When ScAgSe2 in R3m, #160 (-1.5% [0001] uniaxial strain) is calculated with HSE06, the theoretical Eg^dir is 2.615 eV.

When B7N5As2 in I-4m2 (on the lattice of B7N5P2) is calculated with r2SCAN, the theoretical Eg^dir is 0.430 eV.

When KAuI2 in P63/mmc, #194 is calculated with MS0, the theoretical Eg^dir is 3.534 eV.

We ran HSE06 on Zn3V2O8 in P-1, #2 (pressure: 5 GPa) and found that its theoretical Eg^dir is 4.367 eV. Experiment gives Zn3V2O8 (Cmce) at ambient pressure a band gap of 2.96 eV (powder, UV-vis absorption edge with integrating sphere).

When ordered Sc0.25In0.5Al0.25N in I-4, #82 is calculated with HSE06, the theoretical Eg^dir is 2.985 eV.

When ZnAl4As4S in R3m (+1.6% biaxial strain in the (0001) plane) is calculated with HSE06, the theoretical Eg^dir is 2.271 eV.

We ran OFR2 on Ca2CdO3 in Immm, #71 and found that its theoretical Eg^dir is 2.693 eV.

When InGa2PAs2 in P3m1, #156 is calculated with TASK, the theoretical Eg^dir is 1.063 eV.